Simulation summary

## Mo2RhPt (P4/mmm), neutral Rh-on-Mo antisite, 32-atom cell
r2SCAN+SOC results
density of states within about 0.4 eV of the Fermi energy: 0.737 states/eV per atom

## BaAl2S4 (barium aluminum sulfide) (#125), (100)-oriented surface, slab thickness = 11.5 Å
DFT (PBEsol) results
calculated direct band gap: 3.533 eV
lab value: bulk BaAl2S4 (cubic, Pa-3): band gap = 4.1 eV

## Zr2Sn (I4/mcm), (101) surface, 6.6 Å film
r2SCAN meta-GGA results
nearest-neighbor distance averaged over all atoms: 2.917 Å
film thickness measured between the outermost atomic centers: 5.031 Å
minimum atomic pair distance r_min: 2.881 Å

## kesterite-type copper zinc tin sulphide, boron substitutional on tin, site fraction 1/4
r2SCAN meta-GGA results
a-axis lattice constant: 5.325 Å
lattice parameter c: 10.64 Å
average distance from the impurity site to the 4 nearest atoms: 1.984 Å
ΔV/V (per-atom volumes): -4.853 %

## Ni2ZrSnO6 (#146), neutral zirconium on the nickel site (site 1 of 2), 40 atoms per supercell
r2SCAN meta-GGA results
remark: not the ground state
net spin magnetisation per cell: 12 μB
largest single-site spin moment (m_max): 1.581 μB

## RbCdInI4Br2 (C2)
DD-RSH-CAM results
calculated band-gap energy: 3.95 eV

## BaMgAg (#69)
r2SCAN+rVV10 results
density of states within about 0.4 eV of the Fermi energy: 0.720 states/eV per atom

## cupric molybdate-III, ruthenium substitutional on molybdenum, site fraction 1/4
DFT (PBEsol) results
remark: not the ground state; doubtful
ΔE_sub: 4.18 eV

## Ti6PtNiSi8 (#6)
optB86b-vdW results
density of states within about 0.4 eV of the Fermi energy: 0.610 states/eV per atom

## Zr3TiMo2N6 (#2), neutral nitrogen vacancy (next to 2 Mo, 1 Ti and 3 Zr), pure-element reservoirs, 36-atom supercell
r2SCAN meta-GGA results
defect formation energy: 3.17 eV

## ZnVAlO4 (#74), magnesium substitutional on vanadium, site fraction 1/4
HSE06 hybrid DFT results
net spin magnetisation per cell: 5 μB
largest single-site spin moment (m_max): 1.661 μB

## CsNiF3 (caesium nickel fluoride) (#160)
r2SCAN+rVV10 results
largest single-site spin moment (m_max): 1.738 μB
lab value: CsNiF3 (P63/mmc): ordered moment = 2.26 μB (for Ni, neutron diffraction)